At the HSE level, copper magnesium indium sulfide (CuMg2InS4) (Pmn21) shows a calculated E_gap of 2.44 eV.

At the r²SCAN+rVV10 level, calcium zirconium nitride (CaZrN2) (R-3m) shows a calculated E_gap of 0.80 eV.

According to HSE, BeCdSi2P4 (C2) (spin polarization neglected) has a calculated E_gap of 2.04 eV.

According to HSE, MnIn7As8S32 (I-4) has a calculated E_gap of 1.27 eV.

According to evGW0, Na4Sn2Si3O12 (R-3c) has a calculated E_gap of 7.00 eV.

At the an optimally tuned hybrid with spin-orbit coupling level, Lu2Sn2O7 (Fd-3m) shows a calculated E_gap of 5.17 eV.

At the HSE level, beryllium aluminum hydride (BeAlH5) (P21) shows a calculated E_gap of 4.78 eV.

At the r²SCAN0 level, rubidium barium strontium oxide (RbBa7Sr8O16) (C2/m) shows a calculated E_gap of 0.77 eV.

At the r²SCAN level, tantalum vanadium carbide (Ta3V3C) (Fd-3m) shows a calculated E_gap of 0.00 eV.

In the lab, Li2SrSiS4 (I-42m) shows a band gap of 3.94 eV (tetragonal). According to HSE, Li2SrSiS4 (I-42m) has a calculated E_gap of 3.77 eV.

At the r²SCAN+U level, KNiIO6 (P312) shows a calculated E_gap of 2.02 eV.

According to G0W0 with spin-orbit coupling, rubidium gold sulfide (RbAuS3) (C2/c) has a calculated E_gap of 3.30 eV.

At the HSE level, potassium terbium copper sulfide (KTb2CuS4) (Cmcm) (remark: 4f levels left out) shows a calculated E_gap of 1.84 eV.

According to r²SCAN+rVV10, zinc zirconium nitride (ZnZr8N4) (I4/m) has a calculated E_gap of 0.00 eV.

According to HSE, cesium magnesium tin phosphide (Cs2Mg3SnP4) (Ibam) has a calculated E_gap of 2.20 eV.

According to DD-RSH-CAM with spin-orbit coupling, defect chalcopyrite ZnAl2Te4 has a calculated E_gap of 2.42 eV.

At the r²SCAN+rVV10 level, CaPb3Se4 (Cmmm) shows a calculated E_gap of 0.82 eV.

At the HSE level, Ag32Sn7ReSe32 (Cm) shows a calculated E_gap of 0.00 eV.

According to r²SCANh, yttrium zinc hafnium oxide (YZn16Hf7O32) (C2/m) has a calculated E_gap of 0.00 eV.

According to HSE, rubidium magnesium chloride (Rb3Mg2Cl7) (I4/mmm) has a calculated E_gap of 6.16 eV.

According to HSE, Tl3TaSe2S2 (P-421m) has a calculated E_gap of 2.99 eV.

According to r²SCAN, iron copper antimonide (FeCuSb) (P4/nmm) has a calculated E_gap of 0.00 eV.

According to HSE, Mg2TeO5 (C2/c) has a calculated E_gap of 4.54 eV.

According to HSEsol, gittinsite (CaZrSi2O7) has a calculated E_gap of 6.65 eV.

According to GGA-PBEsol, zirconium aluminum carbide (Zr4AlC2) (Cmcm) has a calculated E_gap of 0.00 eV.

Experimentally, Ba2YInTe5 (Cmc21) has a band gap of 1.36 eV (powder, diffuse reflectance). At the r²SCAN+rVV10 level, barium yttrium indium telluride (Ba2YInTe5) (Cmc21) shows a calculated E_gap of 1.06 eV.

According to r²SCAN, cobalt ruthenium silicide (Co2RuSi2) (Pmma) has a calculated E_gap of 0.00 eV.

According to GGA-PBEsol, nickel gallium germanide (Ni4Ga3Ge) (R3) has a calculated E_gap of 0.00 eV.

According to r²SCAN, Ti2Ta2C3 (C2/m) has a calculated E_gap of 0.00 eV.

Experimentally, Ti2InN (P63/mmc) has a band gap of 0 eV (Cr2AlC type, a metal, no gap). At the HSE level, Ti2InN MAX phase shows a calculated E_gap of 0.00 eV.

At the r²SCAN level, the Gd-Ni-Bi compound Gd5Ni2Bi (I4/mcm) shows a calculated E_gap of 0.00 eV.

According to HSE, Rb3NaNb4(PO4)8 (P1) (no spin) has a calculated E_gap of 4.43 eV.